Computed values

Within r2SCAN+rVV10, Hf₂Sn₂S₃Se₅ (space group Cm) is found to have a theoretical minimum vertical band gap of 1.440 eV.

The (101) surface of CuO (space group P42/mmc) (10.1 Å film) was studied in DFT-PBE, where its specific surface energy equals 0.7 J/m².

Within HSE06@PBE, a (0 0 1) slab of monoclinic ZrO₂ (5.3 Å film) is found to have a theoretical VBM–CBM gap of 5.8 eV. Measurements on bulk ZrO2 (P21/c) find a band gap of 5.3 eV.

N(O) (site 3 of 3) in HfSn₃O₈ (space group C222) (12.5% N) was studied in DFT (LDA), where its net μ_spin per cell equals 1 μB and its largest local spin magnetic moment μ_spin equals 0.573 μB.

Within DFT-PBE, CuPt-ordered GaAlAs₂ is found to have a theoretical widest gap in the density of states around E_F of 0.897 eV and a theoretical highest occupied to lowest unoccupied eigenvalue gap of 0.897 eV.

Within DFT-PBEsol, a (0 1 0) slab of PtNiSi₂ (space group Pmc2₁) (5.8 Å film) is found to have an average DOS within approximately ±0.2 eV of the Fermi level of 0.639 states/eV per atom.

The (110) surface of zinc-blende AlP (space group F-43m) (11.7 Å film) was studied in DFT-r2SCAN, where its IP equals 6.0 eV.

Zn₂AsI (space group P3m1) was studied in PET-MAD-S 1.6 (machine-learned potential) (remark: without LO-TO splitting), where its highest optical phonon frequency at Γ equals 266 cm⁻¹.

Within DFT-r2SCAN, Nb₄VSe₈ (space group P6₃/mmc) is found to have an average DOS within approximately ±0.4 eV of the Fermi level of 0.339 states/eV per atom, a near-E_F spin polarization of 15.75 % and a largest local spin magnetic moment μ_spin of 1.770 μB.

A (1 1 1) slab of diamond cubic Si (12.6 Å film, hydrogen-capped) was studied in DFT-HSE06, where its IP equals 5.2 eV.

Within DFT (LDA), a sheet of 3R-MoS2 (space group R3m) (1 layer) is found to have a harmonic average of the effective mass of holes over crystal directions of 0.357 m₀.

A (101̄0) slab of ZrSiC₂ (space group P6₃mc) (11.4 Å film) was studied in PET-OMat-S (machine-learned potential), where its specific surface energy equals 0.7 J/m².

Within AM05, the (100) surface of PtCu5 (space group C2/m) (5.2 Å film) is found to have an average DOS within approximately ±0.2 eV of the Fermi level of 0.393 states/eV per atom.

SrPbTi₂O₆ (space group I4̄2m) was studied in MACE-MPA-0+D3(BJ) (machine-learned potential), where its E_form equals -3.0 eV/atom.

I substituting for Te in PtMoSe3Te (space group P3m1) (1 in 4) was studied in DFT (LDA) (remark: doubtful: it includes the strain energy of another functional's geometry), where its energy of substitution equals 0.1 eV.

Within DFT-r2SCAN, Zr(Hf) in HfNi₃ (space group P6₃/mmc) (1 in 6) (remark: doubtful: it includes the strain energy of another functional's geometry) is found to have an energy of substitution of 0.2 eV.

Within DFT-r2SCAN, B2 PdCu is found to have an E_form of -0.1 eV/atom. In experiments on it, the formation enthalpy is -25.3 kJ/mol.

Within r2SCAN+D3(BJ)-ATM, a (101̄0) slab of 6H-ZnS (4.4 Å film) is found to have an IP of 5.2 eV. Experimentally, ZnS (phase not stated) has an ionisation energy of 7.5 eV.

Si(Ru)⁰ in LaRu₂Si₂ (space group I4/mmm) (25-atom cell, from the pure elements) was studied in DFT (LDA) (remark: doubtful: it includes the strain energy of another functional's geometry), where its E_form equals 1.8 eV.

Oᵢ⁰ in Al₂CS (space group R3m) (28-atom cell, from the pure elements) was studied in DFT (LDA) (remark: doubtful: it includes the strain energy of another functional's geometry), where its E_form equals -1.9 eV.

Ge₂Si₃ (space group C2/m) was studied in PBE0@PBE, where its theoretical VBM–CBM gap equals 1.6 eV.

A (1 1 0) slab of Li₂PdAl (space group F4̄3m) (8.6 Å film) was studied in DFT-PBEsol (remark: doubtful: it includes the strain energy of another functional's geometry), where its specific surface energy equals 1.1 J/m².

A (0001) slab of D019 WCo₃ (space group P6₃/mmc) (8.1 Å film) was studied in EAM (force field), where its specific surface energy equals 1.8 J/m².

Within vdW-DF-cx, the (110) surface of vacancy-ordered double perovskite Cs2SnCl6 (space group Fm-3m) (3.7 Å film) is found to have an IP of 6.9 eV.